We ran r²SCAN on Sr₂BiRhO₆ (C2/m, monoclinic) and found that its calculated least direct gap is 0.24 eV and its calculated band gap with spin-orbit coupling is 0.19 eV. We ran HSE on ZrSe₂ (I4/m, tetragonal) and found that its calculated least direct gap is 1.33 eV and its calculated band gap with spin-orbit coupling is 1.19 eV. Experimentally, ZrSe2 (P-3m1) has a smallest direct gap of 1.61 eV and a band gap of 1.2 eV. We ran HSE on AmZrO₃ (Pnma, orthorhombic) and found that its calculated least direct gap is 1.53 eV. When AcTh₂GeN₅ (I4/mcm, tetragonal) is calculated with HSE, the calculated least direct gap is 2.78 eV, the calculated band gap with spin-orbit coupling is 2.70 eV and the calculated least direct gap with spin-orbit coupling is 2.79 eV. When Cm₂SiCl₂ (P3̄m1, trigonal) is calculated with HSE, the calculated least direct gap is 0.37 eV and the calculated band gap with spin-orbit coupling is 0.32 eV. We ran HSE on La₃NiInS₇ (P6₃, hexagonal) and found that its calculated least direct gap is 3.03 eV. We ran r2SCAN+U on BiMnFeCmO6 (P21) and found that its calculated least direct gap is 1.60 eV and its calculated band gap with spin-orbit coupling is 0.63 eV. We ran HSE on Sr₃SeO₆ (R3̄, rhombohedral) and found that its calculated least direct gap is 4.95 eV and its calculated band gap with spin-orbit coupling is 4.76 eV. We ran HSE on Cu₂MnBr₈ (P1̄, triclinic) and found that its calculated least direct gap is 1.53 eV. When FrTaSiS₅ (P1̄, triclinic) is calculated with HSE, the calculated least direct gap is 1.65 eV, the calculated band gap with spin-orbit coupling is 1.63 eV and the calculated least direct gap with spin-orbit coupling is 1.63 eV. When SrPbU₂O₈ (R3̄m, rhombohedral) is calculated with HSE, the calculated least direct gap is 3.40 eV, the calculated band gap with spin-orbit coupling is 2.91 eV and the calculated least direct gap with spin-orbit coupling is 3.07 eV. When Sc₂RhPuO₈ (Cmmm, orthorhombic) is calculated with HSE, the calculated least direct gap is 1.69 eV. When Cs₃Cm(PO₄)₂ (P3̄m1, trigonal) is calculated with HSE, the calculated least direct gap is 6.32 eV and the calculated band gap with spin-orbit coupling is 5.60 eV. When TlHPO₃ (P2₁/c, monoclinic) is calculated with HSE, the calculated least direct gap is 4.51 eV, the calculated band gap with spin-orbit coupling is 4.28 eV and the calculated least direct gap with spin-orbit coupling is 4.30 eV. When Zn₇(SO₄)₂(OH)₁₀ (P1̄, triclinic) is calculated with HSE, the calculated least direct gap is 5.19 eV and the calculated band gap with spin-orbit coupling is 5.14 eV. When SrAl₂Te₄ (P4/nbm, tetragonal) is calculated with HSE, the calculated least direct gap is 2.16 eV, the calculated band gap with spin-orbit coupling is 1.93 eV and the calculated least direct gap with spin-orbit coupling is 1.93 eV. When AlVO₄ (P1̄, triclinic) is calculated with GW (G0W0 from r2SCAN), the calculated least direct gap is 5.64 eV, the quasiparticle weight at valence top is 0.75 and the quasiparticle weight at conduction bottom is 0.74. We ran HSE on RbC2O2 (C2/m) and found that its calculated least direct gap is 4.32 eV and its calculated band gap with spin-orbit coupling is 4.20 eV. We ran HSE on Rb3Co2F9 (C2) and found that its calculated least direct gap is 4.07 eV. When Ba₃AsN (Pnma, orthorhombic) is calculated with HSE, the calculated least direct gap is 1.07 eV and the calculated band gap with spin-orbit coupling is 1.03 eV. When SnSb₆Te₁₀ (R3̄m, rhombohedral) is calculated with HSE, the calculated least direct gap is 0.40 eV and the calculated band gap with spin-orbit coupling is 0.00 eV. We ran r²SCAN on Rb₃CmF₈ (I4/mmm, tetragonal) and found that its calculated least direct gap is 0.20 eV. When K₃Bi₂(AsO₄)₃ (C2/c, monoclinic) is calculated with HSE, the calculated least direct gap is 4.95 eV, the calculated band gap with spin-orbit coupling is 4.25 eV and the calculated least direct gap with spin-orbit coupling is 4.25 eV. We ran HSE on KNa₂NpO₅ (Immm, orthorhombic) and found that its calculated least direct gap is 3.24 eV, its calculated band gap with spin-orbit coupling is 2.66 eV and its calculated least direct gap with spin-orbit coupling is 2.82 eV.